First-principles data

Mo3Nb4V2 (P-3m1, no. 164) by PET-OMat-S (machine-learned potential) -> shear modulus (Hill average) 32.46 GPa, Young's modulus (Hill average) 92.20 GPa, elastic constant C11 230.6 GPa, elastic constant C12 166.3 GPa, elastic constant C13 176.4 GPa, elastic constant C33 235.1 GPa
InAlS3 (P63/mmc) by LDA -> electron effective mass 0.14 m_e
Tl2Te (P-3m1), +4.5% biaxial strain in the (0001) plane by HSE06 -> volume 38.3 Å³/atom [lab value: unstrained Tl2Te (C2/c): volume = 32.68 Å³/atom (293 K, diffraction)]
BGa2InSb4 (R3m, no. 160) by r2SCAN+SOC -> calculated band gap 0.00 eV
Hf4S5Se5Ti (P3m1, no. 156), biaxially strained by +2% in the (0001) plane by LDA (remark: doubtful: the gap is so narrow that the bands may be crossed or inverted) -> calculated band gap 0.13 eV
HgO (P3221), -1.5% biaxial strain in the (10-10) plane by HSE06+D3 -> calculated band gap 2.59 eV [lab value: unstrained HgO (montroydite, Pnma): band gap = 1.9 eV]
In2Al4P3Sb3 (P3m1), -3% biaxial strain in the (0001) plane by SG4 -> volume 25.0 Å³/atom
CGeSi4Sn2 (P1, no. 1) by HSE06 -> density of states within about 0.4 eV of the Fermi level 0.214 states/eV per atom
Cu4IrTa (F-43m, no. 216) by HSE06 -> volume 12.7 Å³/atom
Ag8In3Sn (R3m, no. 160) by HSEsol -> calculated band gap 0.00 eV
Au3CuSc4 (P4/mmm, no. 123) by vdW-DF3-opt1 -> volume 18.4 Å³/atom
BiKSn (P63mc, no. 186) by LDA -> shear modulus (Hill average) 13.98 GPa, Young's modulus (Hill average) 35.03 GPa, elastic constant C11 48.12 GPa, elastic constant C12 18.48 GPa, elastic constant C13 14.28 GPa, elastic constant C33 29.71 GPa
Br4CsLi2Rb (Imm2, no. 44), strained +1.2% in shear between [100] and [010] by HSE06 -> calculated smallest direct gap 5.317 eV
PbSe (P63mc, no. 186) by M06-SX -> calculated smallest direct gap 0.405 eV [lab value: PbSe (rocksalt, Fm-3m): smallest direct gap = 0.29 eV (300 K, direct)]
MoO3 (Cmcm), +0.5% uniaxial strain along [010] by optB88-vdW -> calculated band gap 0.00 eV [lab value: unstrained MoO3 (orthorhombic alpha-MoO3, Pnma): band gap = 3.2 eV]
Cu2PbS2Te (Imm2), at 1 GPa by r²SCAN (remark: doubtful: it relaxed to a cell whose proportions differ from the given one's by over 8%) -> density of states within about 0.2 eV of the Fermi level 0.748 states/eV per atom
CInSc2Y (P4/mmm, no. 123) by SevenNet-0 (machine-learned potential) -> elastic constant C44 27.75 GPa, Poisson's ratio (Hill average) 0.313, longitudinal speed of sound in a polycrystal 5.269 km/s, transverse speed of sound in a polycrystal 2.747 km/s, elastic Debye temperature 333.6 K
TaNi6Cd (P4/mmm) by LAK -> density of states within about 0.2 eV of the Fermi level 0.831 states/eV per atom
N2ScY (R-3m, no. 166) by GGA-PBEsol -> energy relative to the C2 order -8.614 meV/atom
Ga5AlN3P3 (P3m1) by HSE06 (remark: doubtful: it includes the strain energy of another functional's geometry) -> formation energy -0.35 eV/atom
NaSe (Cmce) by HSE03 -> electron effective mass 0.41 m_e
A15 Mo3Pt (Pm-3n, no. 223) by HISS (remark: doubtful) -> density of states within about 0.2 eV of the Fermi level 0.701 states/eV per atom
LaO3Y (Imma, no. 74), biaxially strained by +1% in the (100) plane by HLE16 -> hole mass (harmonic mean over directions) 1.560 m_e
Mg7MnO8 (P4/mmm, no. 123) by r²SCAN (remark: doubtful) -> hole mass (harmonic mean over directions) 0.768 m_e
HgMg2S4Zn (Cm, no. 8), biaxially strained by +3% in the (010) plane by DD-RSH-CAM -> calculated band gap 2.64 eV
AgF2 (Immm, no. 71) by HSE06+D3(BJ) (remark: doubtful: the run may have ended in a false, metastable or unconverged electronic or spin state) -> density of states within about 0.2 eV of the Fermi level 0.152 states/eV per atom, mean Fermi velocity 8.487 10⁵ m/s
Co3Ge4Pt (C2/m, no. 12), lattice parameters set to Co3NiGe4 values by GGA-PBEsol -> bulk modulus 221 GPa
IMgO6Tl (P312, no. 149) by r²SCAN (remark: doubtful) -> hole mass (harmonic mean over directions) 3.647 m_e
TaIr2 (Cmmm), -3% uniaxial strain along [100] by GGA-PBEsol -> calculated band gap 0.00 eV
C8H4Cr2Se8P2 (Cmce) by r²SCAN (remark: doubtful: it includes the strain energy of another functional's geometry) -> formation energy 0.64 eV/atom
Cl5InMg (Immm, no. 71) by HSE06 -> calculated band gap 3.50 eV
AgPt6Zr (P4/mmm, no. 123), biaxially strained by -1.2% in the (001) plane by PET-OMat-S (machine-learned potential) -> energy relative to the unstrained cell 3.088 meV/atom, mean in-plane stress, positive in tension -2.548 GPa